{"formula": "Ga2AlP3", "sg": "C2", "case": "(100) surface, 5.8 Å film", "xc": "PBEsol", "calculated energy gap [eV]": 0.4}
{"formula": "HfTa2NbN4(11-20) surface", "sg": "P3m1", "case": "7.5 Å film", "xc": "r2SCAN+SOC", "calculated energy gap [eV]": 0.0}
{"formula": "Ir2S3", "sg": "Pbcn", "xc": "r2SCAN-L", "calculated energy gap [eV]": 1.0}
{"formula": "Co3IrAl4", "sg": "Pmmm", "xc": "optB86b-vdW", "calculated energy gap [eV]": 0.0}
{"formula": "InGa3Te2Se2", "sg": "Cm", "xc": "HSE06+D3", "calculated energy gap [eV]": 1.0}
{"formula": "Fe6Co2N", "sg": "I4/mmm", "xc": "PBEsol+DMFT", "calculated energy gap [eV]": 0.0}
{"formula": "Pd4Au5", "sg": "I4/mmm", "xc": "HISS", "calculated energy gap [eV]": 0.0}
{"formula": "Zr2NbSi2", "sg": "P4/mbm", "xc": "HSEsol", "calculated energy gap [eV]": 0.0}
{"formula": "Cu2SiS3(110) surface", "sg": "Cmc2_1", "case": "10.9 Å film", "xc": "EV93", "calculated energy gap [eV]": 1.5, "observed": "bulk Cu2SiS3 (Cc): band gap = 2.56 eV (powder)"}
{"formula": "PtFeO2", "sg": "R-3m", "xc": "HSE06", "calculated energy gap [eV]": 0.0}
{"formula": "Ga7N3As4", "sg": "R3", "xc": "HSE06", "calculated energy gap [eV]": 1.3}
{"formula": "SrPd2ZnAl", "sg": "I-4m2", "xc": "HSE06", "calculated energy gap [eV]": 0.0}
{"formula": "Cs3RbTl2Cl10", "sg": "Pmm2", "xc": "r²SCAN", "calculated energy gap [eV]": 2.5}
{"formula": "Ti4IrAu(110) surface", "sg": "P4/mmm", "case": "8.6 Å film", "xc": "HSE06", "calculated energy gap [eV]": 0.0}
{"formula": "BaPt2Ga2(100) surface", "sg": "P4/nmm", "case": "6.7 Å film", "xc": "HISS", "calculated energy gap [eV]": 0.0}
{"formula": "K2PbGe2Se4", "sg": "C2/m", "xc": "PBEsol", "calculated energy gap [eV]": 0.7}
{"formula": "YMoN3", "sg": "P2_1/m", "xc": "HSE06", "calculated energy gap [eV]": 2.3}
{"formula": "Ta3B2", "sg": "P4/mbm", "case": "(101) surface, 8.7 Å film", "xc": "HSE06", "calculated energy gap [eV]": 0.0}
{"formula": "In5P4Sb", "case": "(010) surface slab, about 11 Å thick ({110} on the underlying cubic axes), with As for the outermost P", "xc": "HSE06", "calculated energy gap [eV]": 1.0}
{"formula": "rutile TiO2", "sg": "P4_2/mnm", "xc": "LDA", "calculated energy gap [eV]": 1.8, "observed": "band gap = 2.9 eV (rutile, indirect)"}
{"formula": "Pt2Pd5", "sg": "C2/m", "xc": "HSE12s", "calculated energy gap [eV]": 0.0}
{"formula": "NbPdSi(010) surface", "sg": "Pnma", "case": "5.6 Å film", "xc": "HSE06", "calculated energy gap [eV]": 0.0}
{"formula": "TaNbNi", "sg": "Fddd", "case": "(010) surface, 4.2 Å film", "xc": "MVS", "calculated energy gap [eV]": 0.0}
{"formula": "CuP4", "sg": "P2_1/c", "xc": "v2-sregTM", "calculated energy gap [eV]": 0.0}
{"formula": "WCo(11-20) surface", "sg": "R-3m", "case": "8.0 Å film", "xc": "r²SCAN", "calculated energy gap [eV]": 0.0}
{"formula": "CsRb2TaS2Se2", "sg": "Fmm2", "xc": "PBEsol", "calculated energy gap [eV]": 2.4}
{"formula": "CaRuGa2(100) surface", "sg": "Pnma", "case": "11.0 Å film", "xc": "HSE06", "calculated energy gap [eV]": 0.0}
{"formula": "K2SnBr4(100) surface", "sg": "C2/m", "case": "18.6 Å film", "xc": "r²SCAN", "calculated energy gap [eV]": 2.8}
{"formula": "OsSbTe", "sg": "P21/c", "xc": "HSE06", "calculated energy gap [eV]": 1.5}
{"formula": "Ga2Si2O7(110) surface", "sg": "C2/m", "case": "9.7 Å film", "xc": "HSE06", "calculated energy gap [eV]": 5.0}
{"formula": "MgScS2(11-20) surface", "sg": "R-3m", "case": "9.0 Å film", "xc": "WC", "calculated energy gap [eV]": 0.0}
{"formula": "SrBe2N2(100) surface", "sg": "I4/mcm", "case": "11.2 Å film", "xc": "HSE06", "calculated energy gap [eV]": 2.8}